Simulation summary

formula; space group; case; functional; remark; work function Φ [eV]; lab value
hcp gold; -; (0001) surface plane, 9.6 Å thick layer; GGA-PBE; -; 5.2; Au (phase not stated): work function 5.2 eV (high vacuum, free of Hg or oil contamination)
LuOs2Si2; I4/mmm, No. 139; (100) surface plane, 4.1 Å thick layer; r²SCAN; -; 4.7; -
RuFe2Ni; P4/mmm; (110) surface, 4.2 Å film; GGA-PBE; -; 4.4; -
ThPt2Si2; P4/nmm, No. 129; (100) surface plane, 4.3 Å thick layer; r²SCAN+SOC; -; 4.3; -
Pd; Fm-3m; (111) surface, 17.9 Å film; rSCAN; -; 5.3; work function 5.68 eV (single crystal, (111) face, photoelectron threshold yield in ultrahigh vacuum)
IrPtCoAl3; P4mm; (110) surface, 8.1 Å film; GGA-PBE; -; 4.9; -
cubic lutetium dihydride; -; (111) surface plane, 5.8 Å thick layer; GGA-PBE; -; 2.8; -
ScNbSe4; P2/m; sheet, 1 layer; rev-vdW-DF2; -; 5.9; -
dibismuth tritelluride; -; substitutional Zn impurity at the Bi site in a sheet, 25% Zn-doped; r²SCAN; doubtful; 5.7; -
PtPdGe2; Pmn21, No. 31; (100) surface plane, 3.7 Å thick layer; GGA-PBEsol; -; 4.9; -
Hf3Si2; P4/mbm, No. 127; (100) surface plane, 7.0 Å thick layer; LDA; -; 4.1; -
TaGeSi; C2, No. 5; (001) surface plane, 6.7 Å thick layer; GGA-PBEsol; -; 4.3; -
VNbCN; P3m1; (11-20) surface, 8.7 Å film; GGA-PBE; -; 3.9; -
TiGeSi; F222, No. 22; (110) surface plane, 8.4 Å thick layer; GGA-PBEsol; -; 4.1; -
ordered Hf0.5Ti0.5Si; P21/m, No. 11; (010) surface plane, 3.7 Å thick layer; GGA-PBE; -; 3.9; -
PtCuAl4; P4/mmm, No. 123; (101) surface plane, 6.7 Å thick layer; GGA-PBEsol; -; 4.3; -
hcp Al; P63/mmc; (11-20) surface, 21.5 Å film; GGA-PBE; -; 4.1; Al (Fm-3m): work function 4.25 eV (approximate value)
Zr2WTiSe8; P2/m, No. 10; atomically thin sheet, 1L nanosheet; vdW-DF-cx; -; 5.3; -
GaAl5; C2/m, No. 12; (100) surface plane, 18.1 Å thick layer; r²SCAN; -; 4.3; -
alpha-zirconium monosilicide; -; (010) surface plane, 9.5 Å thick layer; GGA-PBEsol; -; 3.6; -
InBi; P4/nmm; (100) surface, 14.9 Å film; LDA; -; 4.3; -
iron monoboride; Pnma, No. 62; (001) surface plane, 3.9 Å thick layer; LDA; -; 5.1; FeB (Pnma): work function 3.6 eV
NiSi2; Fm-3m; (111) surface, 12.4 Å film; r²SCAN; -; 4.6; NiSi2 (Fm-3m): work function 5.03 eV
TiSSe; P3m1, No. 156; atomically thin sheet, 2 monolayers; PBE+D3(BJ); doubtful; 5.4; -